Calculated properties

## ZrSi$_4$C$_3$Ge$_2$ in R3m
rev-vdW-DF2 results
V/N: 14.4 Å^3/atom

## germanium carbide in P3m1
r2SCAN results
harmonic mean of the directional hole effective masses: 0.437 m0

## MoSeTe, atomically thin sheet
HSE06 results
calculated band gap: 1.91 eV

## Ge$_2$As$_2$STe$_4$ in R3m
vdW-DF-C09 results
harmonic mean of the directional hole effective masses: 0.229 m0

## ordered Hf$_{0.5}$Ti$_{0.5}$SeTe, atomically thin sheet, under an in-plane biaxial strain of +2%
PET-MAD-S 1.6 (machine-learned potential) results
energy difference ΔE with respect to the unstrained lattice: 6.893 meV atom⁻¹
avg. in-plane σ$_{2D}$ (tension > 0): 1.274 N/m

## zinc-blende gallium(III) arsenide in F-43m, uniaxial strain ε = +3% along [110]
GFN1-xTB (tight binding) results
V/N: 24.4 Å^3/atom
experiment: unstrained GaAs (F-43m): volume 22.59 Å³/atom (diffraction)

## AlIn$_2$P$_3$ in P3m1
PBEsol results
V/N: 23.7 Å^3/atom

## ordered IrNi$_3$Ge$_{0.5}$Si$_{1.5}$ in Pm
LDA results
remark: doubtful: it includes the strain energy of another functional's geometry
formation energy per atom: -0.54 eV atom⁻¹

## indium gallium zinc oxide in R3m, +1.5% (0001) biaxial strain, out-of-plane dimension fixed
PBE results
electron effective mass: 0.17 m0
experiment: unstrained InGaZnO4 (R-3m): electron mass 0.2 m_e (Seebeck coefficient against carrier density)

## trigonal Se in P3221, +2% uniaxial strain along [0001], other dimensions held
PBE+D3(BJ) results
remark: doubtful: the gap is so narrow that the bands may be inverted
electron effective mass: 0.07 m0

## wurtzite beryllium telluride, -1.5% equibiaxial strain in (0001)
PET-MAD-S 1.6 (machine-learned potential) results
energy difference ΔE with respect to the unstrained lattice: 4.406 meV atom⁻¹
mean in-plane stress σ$_∥$ (positive = tensile): -2.132 GPa

## Ti2AlN in P63/mmc
PBE results
V/N: 13.2 Å^3/atom